DFT results

When Li2AuSb in F-43m is calculated with PET-MAD-S 1.6 (machine-learned potential) (remark: without LO-TO splitting), the highest-frequency Γ mode without LO–TO splitting is 303 1/cm. We ran LDA on KLaO2 in R-3m (remark: without LO-TO splitting) and found that its highest-frequency Γ mode without LO–TO splitting is 422 1/cm. When B2 RhAl in Pm-3m, #221 is calculated with PET-MAD-S 1.6 (machine-learned potential) (remark: without LO-TO splitting), the highest-frequency Γ mode without LO–TO splitting is 284 1/cm. We ran Tersoff (force field) on GeSi7 in Cm, #8 (under 1 GPa pressure) (remark: without LO-TO splitting) and found that its highest-frequency Γ mode without LO–TO splitting is 537 1/cm. When HgBe5Te6 (mercury beryllium telluride) in Cm, #8 is calculated with PBEsol (remark: without LO-TO splitting), the highest-frequency Γ mode without LO–TO splitting is 489 1/cm. When LaYAl2O6 (lanthanum yttrium aluminum oxide) in R32, #155 is calculated with PBEsol (remark: without LO-TO splitting), the highest-frequency Γ mode without LO–TO splitting is 752 1/cm. We ran LDA on tetragonal SrTiO3 (-3% (001) biaxial strain) (remark: without LO-TO splitting) and found that its highest-frequency Γ mode without LO–TO splitting is 891 1/cm. When unstrained SrTiO3 (cubic perovskite, Pm-3m) is measured, the highest zone-centre phonon is 546 cm⁻¹ (earlier experimental reports). We ran PBE+D3(BJ) on PtS2 in P-3m1 (-0.5% uniaxial strain along [11-20]) (remark: without LO-TO splitting) and found that its highest-frequency Γ mode without LO–TO splitting is 331 1/cm. In experiments on PtS2 (P-3m1), the highest zone-centre phonon is 343 cm⁻¹ (film, Raman). We ran PET-MAD-S 1.6 (machine-learned potential) on InGa3Sb4 (indium gallium antimonide) in P3m1, #156 (remark: without LO-TO splitting) and found that its highest-frequency Γ mode without LO–TO splitting is 221 1/cm. When NiSe (nickel selenide) in P42/mmc, #131 (uniaxial strain ε = -3% along [001]) is calculated with PBEsol (remark: without LO-TO splitting), the highest-frequency Γ mode without LO–TO splitting is 320 1/cm. We ran PET-OMat-S (machine-learned potential) on Cu3Sb2 (copper antimonide) in Pn-3m, #224 (remark: without LO-TO splitting) and found that its highest-frequency Γ mode without LO–TO splitting is 207 1/cm. When CdBe2N2 in P-3m1 (on the lattice of MgBe2N2) is calculated with PBEsol (remark: without LO-TO splitting), the highest-frequency Γ mode without LO–TO splitting is 907 1/cm. When PbSi2N4 in Cc, #9 is calculated with MACE-MPA-0 (machine-learned potential) (remark: without LO-TO splitting), the highest-frequency Γ mode without LO–TO splitting is 849 1/cm. We ran LDA on VNbN2 in P-3m1 (remark: without LO-TO splitting) and found that its highest-frequency Γ mode without LO–TO splitting is 623 1/cm. When a 2D slab of MgCdCl4 (magnesium cadmium chloride) (uniaxially strained in-plane by +1%, normal to a shortest lattice vector) is calculated with PBEsol (remark: without LO-TO splitting), the highest-frequency Γ mode without LO–TO splitting is 330 1/cm. When Hf6TaC4N3 in R3m, #160 is calculated with PET-OMat-S (machine-learned potential) (remark: without LO-TO splitting), the highest-frequency Γ mode without LO–TO splitting is 682 1/cm. We ran PBE on NaCu3O2 (sodium copper oxide) in R-3m, #166 (remark: without LO-TO splitting) and found that its highest-frequency Γ mode without LO–TO splitting is 612 1/cm. When the Lu-In compound LuIn3 in Pm-3m, #221 (cell parameters taken from LaIn3) is calculated with PBEsol (remark: without LO-TO splitting), the highest-frequency Γ mode without LO–TO splitting is 111 1/cm. We ran MACE-MPA-0 (machine-learned potential) on K2IrF6 (potassium iridium fluoride) in P-3m1, #164 (remark: without LO-TO splitting) and found that its highest-frequency Γ mode without LO–TO splitting is 548 1/cm. We ran MEAM (force field) on L12 PdCu3 (-1% (111) biaxial strain) (remark: without LO-TO splitting) and found that its highest-frequency Γ mode without LO–TO splitting is 222 1/cm. When a sheet of AlN is calculated with rSCAN (remark: doubtful; without LO-TO splitting), the highest-frequency Γ mode without LO–TO splitting is 892 1/cm. We ran GFN1-xTB (tight binding) on InGaPAs in R3m (+1% biaxial strain in the (0001) plane) (remark: without LO-TO splitting) and found that its highest-frequency Γ mode without LO–TO splitting is 318 1/cm. We ran SevenNet-l3i5 (machine-learned potential) on Ba2RuTiO6 in P4/mmm (remark: without LO-TO splitting) and found that its highest-frequency Γ mode without LO–TO splitting is 587 1/cm. We ran GFN1-xTB (tight binding) on hexagonal BN ([1-100]–[11-20] shear strain: +2.25%) (remark: without LO-TO splitting) and found that its highest-frequency Γ mode without LO–TO splitting is 1269 1/cm. Measurements on unstrained BN (hexagonal, AA' stacking, P63/mmc) find a highest zone-centre phonon of 1366 cm⁻¹ (Raman spectroscopy). We ran PBEsol on Mg2CdZnO4 (magnesium cadmium zinc oxide) in P4/mmm, #123 (-1% (110) biaxial strain) (remark: without LO-TO splitting) and found that its highest-frequency Γ mode without LO–TO splitting is 589 1/cm. We ran PBE on a 2D slab of RuBr3 (ruthenium bromide) (remark: without LO-TO splitting) and found that its highest-frequency Γ mode without LO–TO splitting is 227 1/cm. We ran GFN1-xTB (tight binding) on Al5P4As in I-4, #82 (remark: without LO-TO splitting) and found that its highest-frequency Γ mode without LO–TO splitting is 398 1/cm. When SnGe (tin germanide) in Pmma, #51 ([100]–[010] shear strain: +0.75%) is calculated with PBE+D3(BJ) (remark: without LO-TO splitting), the highest-frequency Γ mode without LO–TO splitting is 225 1/cm. When CrTaC2 in P4/mmm is calculated with PBE (remark: without LO-TO splitting), the highest-frequency Γ mode without LO–TO splitting is 640 1/cm. We ran SevenNet-0 (machine-learned potential) on alpha-GaN (remark: without LO-TO splitting) and found that its highest-frequency Γ mode without LO–TO splitting is 633 1/cm. Experiment gives GaN (P63mc) a highest zone-centre phonon of 692 cm⁻¹ (300 K, inelastic x-ray scattering). When BiNbO4 (bismuth niobium oxide) in Cmmm, #65 is calculated with vdW-DF-cx (remark: without LO-TO splitting), the highest-frequency Γ mode without LO–TO splitting is 735 1/cm. When BiNbO4 (Pnna) is measured, the highest zone-centre phonon is 894 cm⁻¹ (powder, Raman scattering at room temperature). We ran revPBE on a 2D slab of WS2 (tungsten sulfide) (biaxially strained in plane by +3%) (remark: without LO-TO splitting) and found that its highest-frequency Γ mode without LO–TO splitting is 405 1/cm.